| Compound | Symmetry | experiment | Method | Result |
|---|---|---|---|---|
| Cd2SSe | Cm | - | GLLB-SC | calculated band gap 1.7 eV |
| YTaO4 | Imm2 | YTaO4 (P2/c): volume = 12.25 Å³/atom (diffraction) | r²SCAN | volume 22 Å³ per atom |